Calculated properties

| Formula | Symmetry | Theory | Volume [Å³ per atom] | measured |
|---|---|---|---|---|
| MgSbSe2I | C2/m | GGA-PBEsol | 26.9 | - |
| GaAl2Sb3 (gallium aluminum antimonide) | C222 | r²SCAN | 29.3 | - |
| ordered CdBe2S1.5Se1.5 | P3m1 | HISS+SOC | 19.0 | - |
| CaAg intermetallic | Cmcm | optB88-vdW | 26.4 | volume 27.05 Å³/atom (diffraction) |